Task: estimate the PBE+D3(BJ) result for magnesium zinc selenide (MgZnSe2) in P-4m2, tetragonal.
Answer: calculated band gap 1.95 eV

Q: What does r2SCAN+rVV10 give for RbInTe2 in I4/mcm?
A: The mean electron mass is 0.29 electron masses.

Experiment gives CdO (Fm-3m) a volume of 12.94 Å³/atom (diffraction).
Task: estimate the PBE result for rock salt CdO.
Answer: volume 13.8 Å³ per atom

Q: What does LDA give for ruthenium nickel silicide (RuNiSi2) in P4/mmm, tetragonal (remark: doubtful: it includes the strain energy of another functional's geometry)?
A: The energy of formation is -0.51 eV per atom.

In the lab, KLaO2 (R-3m) shows a volume of 18.49 Å³/atom (diffraction).
Task: estimate the PET-OMat-S (machine-learned potential) result for potassium lanthanum oxide (KLaO2) in R-3m, rhombohedral.
Answer: volume 19.0 Å³ per atom

Task: estimate the r2SCAN result for rock salt NTi (uniaxial strain ε = -2.4% along [110]) (remark: without LO-TO splitting).
Answer: top optical phonon 552 cm⁻¹

Task: estimate the LDA result for BeSeTeZn in R3m, rhombohedral (-2% biaxial strain parallel to (0001)).
Answer: calculated smallest direct gap 1.517 eV

Task: estimate the LDA result for AlB2N2P in I-4m2, tetragonal (+1.2% biaxial strain parallel to (001)).
Answer: calculated band gap 0.93 eV

Q: What does r2SCAN give for lutetium copper sulfide (LuCuS2) in P3m1, trigonal?
A: The energy of formation is -1.58 eV per atom.

As measured, Al0.5In0.5P (alloy, F-43m) has a smallest direct gap of 2.69 eV (film, 5 K).
Q: What does GW (G₀W₀@LDA) give for InAlP2 in P-4m2?
A: The calculated band gap is 2.34 eV.

As measured, unstrained BP (zinc blende, F-43m) has a highest zone-centre phonon of 794 cm⁻¹ (300 K, Raman scattering).
Q: What does PBEsol give for zinc-blende BP in F-43m (-1.2% biaxial strain in the (001) plane) (remark: without LO-TO splitting)?
A: The top optical phonon is 827 cm⁻¹.

Task: estimate the PBEsol result for TiWCuAl in F-43m.
Answer: energy of formation 0.09 eV per atom